Calculated properties

Calculations on HfTa5Mo4 (P4/mmm, no. 123) with r2SCAN meta-GGA yield a volume-normalized absorption cross section of a small nanosphere in water (400–700 nm) of 13 μm²/μm³ and a volume-normalized absorption cross section of a small nanosphere in water (700–1350 nm) of 4.8 μm²/μm³.
Calculations on Cr2Mn3Ga (P4/mmm, no. 123) with r2SCAN meta-GGA yield a Cr–Mn nearest-neighbor distance of 2.62 Å and a Mn–Ga nearest-neighbor distance of 2.67 Å.
With r2SCAN meta-GGA, we obtain for CsZr2(PO4)3 (R-3c) a cell volume per atom of 14.9 Å³ per atom. Experiment gives it a volume of 14.69 Å³/atom (diffraction).
Calculations on In2Te5(II) with r²SCAN+rVV10 shifted to the HSE06 gap yield a computed absorption onset relative to the band gap of 0.30 eV, a photon energy at which the direct absorption coefficient reaches 10 μm⁻¹ of 1.92 eV, an α_direct at λ = 589 nm of 27 per μm and an ideal solar conversion efficiency of a 0.5 micron thick PV cell without phonon-assisted absorption of 23.2 %.